DFT results

PET-OMat-S (machine-learned potential) predicts that B2 MoW has a formation energy from the elements of -0.01 eV/atom. DFT (LDA) gives Y2ScAlO6 (P-6m2) a formation energy from the elements of -3.76 eV/atom. DFT-PBE predicts that Al3As2P (I-4m2) has a formation energy from the elements of -0.53 eV/atom. SevenNet-0 (machine-learned potential) predicts that Cd3S2Te (P3m1) has a formation energy from the elements of -0.56 eV/atom. PBE+U predicts that Be2CrO4 (Pbam) has a formation energy from the elements of -2.46 eV/atom. DFT-PBE gives ClF2La2Sb (P4mm) a formation energy from the elements of -2.68 eV/atom. PET-OMat-S (machine-learned potential) predicts that Ag3Se2TaTe2 (Cmm2) has a formation energy from the elements of -0.36 eV/atom. DFT-PBE gives V4P2O (P-6m2) (remark: doubtful: it includes the strain energy of another functional's geometry) a formation energy from the elements of -0.81 eV/atom. DFT-PBEsol predicts that C6GeSi5 (Cm) has a formation energy from the elements of -0.16 eV/atom. PBEsol+D3(BJ) predicts that CdTe3Zn2 (Cmc2_1) (remark: doubtful: it includes the strain energy of another functional's geometry) has a formation energy from the elements of -0.28 eV/atom. DFT-PBE gives O4TaW (Cmmm) (remark: doubtful: it includes the strain energy of another functional's geometry) a formation energy from the elements of -2.20 eV/atom. rVV10 predicts that AlBGa2N4 (Pmm2) has a formation energy from the elements of -0.32 eV/atom. DFT-r2SCAN predicts that ZrW5N6 (P-31m) has a formation energy from the elements of -0.47 eV/atom. rVV10 predicts that Fe2SSe (P4mm) (remark: doubtful) has a formation energy from the elements of -0.38 eV/atom. PET-OMAD-S (machine-learned potential) predicts that CsAgPb2Br6 (P4/mmm) has a formation energy from the elements of -0.84 eV/atom. SevenNet-0 (machine-learned potential) predicts that MoSe8Sn2W (Imm2) (remark: doubtful: it includes the strain energy of another functional's geometry) has a formation energy from the elements of -0.36 eV/atom. DFT-PBE gives TiTeO4 (Cmmm) a formation energy from the elements of -1.88 eV/atom. DFT-PBE gives Hg6PbSe7 (R3m) a formation energy from the elements of -0.22 eV/atom. DFT-PBEsol predicts that GeSi13 (R3) has a formation energy from the elements of 0.00 eV/atom. Experiment gives MoTe2 (P21/m) a formation enthalpy of -84 kJ/mol, or -0.2902 eV/atom (powder, 298.15 K, quoted from O'Hare and Hope). SevenNet-l3i5 (machine-learned potential) gives MoTe2 (P2_1/m) (remark: doubtful: it includes the strain energy of another functional's geometry) a formation energy from the elements of -0.28 eV/atom. vdW-DF-C09 predicts that InSn4 (Ccce) has a formation energy from the elements of 0.03 eV/atom. DFT-PBE gives AgGaO2 (R3m) a formation energy from the elements of -1.15 eV/atom. RPBE gives CuNi2 (I4/mmm) (remark: doubtful: it includes the strain energy of another functional's geometry) a formation energy from the elements of 0.05 eV/atom. MACE-MPA-0 (machine-learned potential) predicts that a 2D slab of O2Sn has a formation energy from the elements of -1.68 eV/atom. MS2 predicts that HfO4Ta (P4/mmm) (remark: doubtful: it includes the strain energy of another functional's geometry) has a formation energy from the elements of -3.01 eV/atom. DFT-r2SCAN gives FeTa2O6 (P42/mnm) (spins ferromagnetic) a formation energy from the elements of -2.76 eV/atom. PET-OMat-S (machine-learned potential) predicts that CaN8Si6 (Imm2) has a formation energy from the elements of -1.14 eV/atom. In the lab, GeSb2Te4 (R-3m) shows a formation enthalpy of -79.14 kJ/mol (layered tetradymite-like, 298 K, silver-saturated, extrapolated from 455-505 K, EMF of galvanic cells). MACE-MPA-0 (machine-learned potential) gives trigonal GeSb2Te4 (remark: doubtful: it includes the strain energy of another functional's geometry) a formation energy from the elements of -0.02 eV/atom. PBE+D3(BJ) predicts that MoReSe4 (P-3m1) has a formation energy from the elements of -0.39 eV/atom. rev-vdW-DF2 predicts that GeS2Te2W (P3m1) has a formation energy from the elements of -0.18 eV/atom. In the lab, GePt (Pnma) shows a formation enthalpy of -91 kJ/mol, or -0.47 eV per atom (by direct synthesis calorimetry). DFT-PBE predicts that MnP-type GePt (remark: doubtful: it includes the strain energy of another functional's geometry) has a formation energy from the elements of -0.45 eV/atom. r²SCAN+rVV10 gives GePbCSn (R3m) (remark: doubtful: it includes the strain energy of another functional's geometry) a formation energy from the elements of 0.79 eV/atom.